Calculated properties

Compound, Symmetry, Case, Functional, Remark, Result, measured
Cs2SrSnGeTe4, Cm, in the Cs2SrSnGeSe4 lattice, r2SCAN meta-GGA, -, calculated E_g 1.1 eV, -
AgBi2, P-3m1, -, vdW-DF2, -, "near-Fermi-level density of states (DOS, window half-width ≈ 0.2 eV) 0.562 states/eV per atom; average electron speed at the Fermi level 7.316 10⁵ m/s", -
C8H8N4O2, P21/c, at p = 1 GPa, rVV10, -, V/N 8 A^3/atom, "C8H8N4O2 (P21/c) at ambient pressure: volume = 8.95 Å³/atom (100 K, diffraction)"
Ni4BGe, P4/mmm, -, HSE06 hybrid DFT, -, V/N 11 A^3/atom, -
Gd3NbO7, C2221, +3% shear deformation between [010] and [100], PBEsol+SOC, -, total magnetic moment per atom 1.9 μ_B/atom, -
Nb2CrRh, P4/mmm, -, PET-OMat-S (machine-learned potential), -, C44 49.19 GPa; Poisson's ratio (Voigt–Reuss–Hill average) 0.384; longitudinal acoustic velocity (polycrystalline average) 5.500 km s⁻¹; transverse elastic wave velocity in the polycrystal 2.384 km s⁻¹; Debye temperature derived from elastic moduli 321.0 K, -
FeCo3Pd3, Imm2, -, MACE-MPA-0 (machine-learned potential), -, modulus of rigidity (Hill average) 66.47 GPa; Young's modulus (Voigt–Reuss–Hill average) 175.7 GPa; Poisson's ratio (Voigt–Reuss–Hill average) 0.322; longitudinal acoustic velocity (polycrystalline average) 5.063 km s⁻¹; transverse elastic wave velocity in the polycrystal 2.597 km s⁻¹; Debye temperature derived from elastic moduli 365.6 K, -
Zr4N2SbS, P-6m2, -, SevenNet-l3i5 (machine-learned potential), doubtful: it relaxed to a cell whose proportions differ from the given one's by over 8%, ΔE_f -1.4 eV atom⁻¹, -